Computed values

Experimentally, MgGeN2 (Pna21) has a band gap of 4.28 eV (film, optical transmittance).
Q: What does LDA give for MgGeN2 (space group P3m1) (on the lattice of MgSiN2)?
A: The calculated smallest direct gap is 0.895 eV.

Task: estimate the HSE03 result for MgIn₂HfO₆ (space group P3̄m1, No. 164).
Answer: calculated smallest direct gap 2.663 eV

Task: estimate the r2SCAN result for an isolated sheet of CaSn₃O₄ (+3% biaxial strain in its plane).
Answer: calculated smallest direct gap 2.390 eV

As measured, Cd0.5Zn0.5S0.5Se0.5 (wurtzite, P63mc) has a band gap of 2.43 eV (film, 300 K, optical transmission).
Task: estimate the HSEsol result for CdZnSSe (space group P3m1, No. 156) (+3.6% uniaxial strain along [0001], other dimensions held).
Answer: calculated smallest direct gap 1.367 eV

When unstrained SiO2 (P42/mnm) is measured, the optical gap is 8.75 eV (single crystal, 290 K, optical absorption threshold).
Q: What does HSE06@PBE give for low cristobalite (silica) (-1.5% uniaxial strain along [001], other dimensions held)?
A: The calculated smallest direct gap is 7.333 eV.

Task: estimate the GFN1-xTB (tight binding) result for a sheet of WMoSe4 (+3% biaxial strain in its plane).
Answer: calculated smallest direct gap 1.293 eV

Q: What does HSEsol give for ordered Hf₀.₂₅Ti₀.₇₅O₂ (space group Pm, No. 6) (+2% biaxial strain in the (001) plane, other dimensions held)?
A: The calculated smallest direct gap is 4.413 eV.

Q: What does RPBE give for Cs₃ZnCl₅ (space group I4/mcm, No. 140)?
A: The calculated smallest direct gap is 4.759 eV.

Task: estimate the PBEsol result for Ca₃SiSe (space group Imma, No. 74) (-1% biaxial strain in the (001) plane).
Answer: calculated smallest direct gap 0.359 eV

Q: What does HSE06 give for GeSi₂O₆ (space group C222, No. 21) (-2.25% biaxial strain in the (001) plane)?
A: The calculated smallest direct gap is 6.555 eV.

In the lab, NaF (NaCl structure, Fm-3m) shows a band gap of 11.6 eV.
Task: estimate the GW (G0W0 from PBE) result for NaF (space group P63/mmc).
Answer: calculated smallest direct gap 10.12 eV

Q: What does PBE+D3 give for Mg₂ZnO₃ (space group P3̄m1, No. 164) (+0.8% uniaxial strain along [1-100])?
A: The calculated smallest direct gap is 3.243 eV.